HSE06 predicts that ZnBe2O3 [Cmc21] has a calculated least direct gap of 5.79 eV.
r²SCAN predicts that orthorhombic HfZrRuPtSb$_{2}$ [Pmm2, no. 25] has a bulk modulus of 152 GPa.
HSE06 predicts that orthorhombic Ba$_{7}$Ru$_{2}$O$_{12}$ [P2$_{1}$2$_{1}$2, no. 18] has a calculated least direct gap of 2.82 eV.
r2SCAN0 predicts that monoclinic Ca$_{2}$Zr$_{3}$O$_{8}$ [C2/m, no. 12] has a volume of 14.2 Å³ per atom.
r²SCAN predicts that monoclinic SrPbDyTaO$_{6}$ [P2$_{1}$/c, no. 14] has a volume of 14.4 Å³ per atom.
r²SCAN predicts that rhombohedral BeZr$_{6}$Cl$_{12}$ [R$\bar{3}$, no. 148] has a formation energy of -1.90 eV per atom.
r²SCAN predicts that Co2NbSb [Fm-3m] has a largest atomic moment of 1.36 μB, a magnetisation of 0.00 T, a size of the spin polarisation at Fermi level of 0.00 % and a lead of parallel spins over the best other order of -56 meV per magnetic atom.
r2SCAN with independent particles and HSE06's gap, at long wavelengths gives SiP4Se2 [P-1] a long-wave birefringence by independent particles of 0.535 and a long-wave refractive index by independent particles of 2.79.
r²SCAN predicts that triclinic CuNb$_{3}$O$_{8}$ [P$\bar{1}$, no. 2] has a volume of 13.8 Å³ per atom. As measured, CuNb3O8 (P21/c) has a volume of 11.67 Å³/atom (diffraction).
r2SCAN+rVV10 predicts that the (001) surface of Sr2HgAs2 [Cmc21] (remark: may be polar) has a surface energy of 0.83 J/m².
r²SCAN gives the (110) surface of TiTc2Si [Fm-3m] a work function of 4.53 eV.
r²SCAN gives the (001) surface of Ag3In8Ga [C2] a work function of 4.18 eV.
r2SCAN+rVV10 predicts that ScOI [C2/m] (temperature: 300) has a lattice thermal conductivity along c at 300 K by the Boltzmann equation in r2SCAN of 4.21 W/(m K).
r²SCAN predicts that rhombohedral CaAuTiNbO$_{6}$ [R3, no. 146] has a volume of 12.0 Å³ per atom.
r2SCAN+rVV10 gives MgCuGe [P4/nmm] a formation energy of -0.20 eV per atom.
r2SCAN+rVV10 predicts that monoclinic TiSb$_{2}$O$_{5}$ [C2/c, no. 15] has a bulk modulus of 44 GPa.